Calculated properties

When TaMoS4 [Cm] is calculated with DFT (LDA), the volume is 17.1 A^3/atom.

We ran DFT (LDA) on TiNb2Si6 [C222] and found that its volume is 14.1 A^3/atom.

When sulvanite-type copper tantalum selenide (-1% axial strain in the [111] direction) is calculated with PET-OMat-S (machine-learned potential), the volume is 23.2 A^3/atom.

We ran DFT-PBEsol on wurtzite gallium arsenide [P63mc] and found that its volume is 22.7 A^3/atom. As measured, GaAs (F-43m) has a volume of 22.59 Å³/atom (diffraction).

When Fe3Co [Cmmm] (-1.5% axial strain in the [001] direction) is calculated with DFT (LDA), the volume is 10.4 A^3/atom.

We ran DFT-r2SCAN on GeSi3C3Sn [P3m1] (at 3 GPa) and found that its volume is 13.8 A^3/atom.

When MnFeNi6 [P4/mmm] (-3.6% biaxial strain in the (001) plane) is calculated with DFT-PBEsol, the volume is 10.3 A^3/atom.

When Al4GeSiS10 [Pmn21] (-0.8% biaxial strain parallel to (001)) is calculated with PET-OMat-S (machine-learned potential), the volume is 21.7 A^3/atom.

When PdNi2 [C2/c] (-0.8% biaxial strain in the (010) plane) is calculated with PET-OMat-S (machine-learned potential), the volume is 12.3 A^3/atom.

We ran DFT (LDA) on MnCoB2 [I-4m2] and found that its volume is 7.7 A^3/atom.

When NbMnSi [P-62m] is calculated with DFT-PBE, the volume is 13.8 A^3/atom. As measured, it has a volume of 14.07 Å³/atom (diffraction).

When IrInBi [F-43m] is calculated with DFT (LDA), the volume is 22.3 A^3/atom.